[HSE06] Ba8Bi3C6H6Te3I4F15 (P3): calculated energy band gap = 1.79 eV
[r2SCAN] PtZn4 (Cm), (20-1) surface: surface energy per unit area = 1.26 J/m²
[r2SCAN] CaMgSi(210) slab (Pnma): surface energy per unit area = 0.94 J/m²
[Boltzmann equation in r2SCAN] orthorhombic ZnSnN2 (Pna2_1), temperature: 300: average κL (r2SCAN, 300 K) = 44.3 W m-1 K-1, minimum over directions of the lattice thermal conductivity κl at 300 K from r2SCAN Boltzmann transport = 43.53 W m-1 K-1, lattice thermal conductivity anisotropy ratio κ_max/κ_min at 300 K (BTE, r2SCAN) = 1.05, mean relative spectral width of the phonon modes at 300 K from Boltzmann transport theory at the r²SCAN level = 0.41 %, proportion of κL due to wave-like phonon tunnelling at 300 K (Boltzmann equation, r2SCAN) = 0.48 %
[r2SCAN] In3S4 (I-43d): calculated energy band gap = 0.00 eV
[rev-vdW-DF2] α-TiNI (Pmmn): volume per atom = 20.8 Å^3/atom; vs measured: volume = 20.68 Å³/atom (diffraction)
[r2SCAN, at 300 K with vibrations] TaNbNi6 (P4/mmm): equilibrium volume at 300 K (r2SCAN + phonons) = 12.14 Å^3/atom
[HSE06] AgHgAsF6 (P312): calculated energy band gap = 2.30 eV
[r2SCAN] Pd2Te (Pnma): signed spin polarisation of the current (majority +, minority −) = 0.00 %, lowest intraband plasma frequency over all polarization directions = 3.14 eV, max. eigenvalue of the ωp tensor = 4.35 eV, resistivity–MFP product = 17.7 10⁻¹⁶ Ω m², minimum ρλ over the transport axes = 14.2 10⁻¹⁶ Ω m², ρλ along the worst axis = 24.9 10⁻¹⁶ Ω m²
[HSE06+D3] MoS2 (P6_3/mmc): calculated minimum direct energy gap = 2.27 eV, mass density = 5.33 g/cc, E_hull (compound itself excluded from the hull) = -258 meV/atom; vs measured: density = 5.06 g/cm³ (molybdenite)
[r2SCAN+rVV10] RuInGa2 (P21/c): mass density = 7.78 g/cc, E_hull (compound itself excluded from the hull) = 14 meV/atom, cohesive energy (E_coh) = 4.18 eV per atom
[HSE06+D3] CrWMo2S8 (Cmcm): net spin moment = 0.00 μB/atom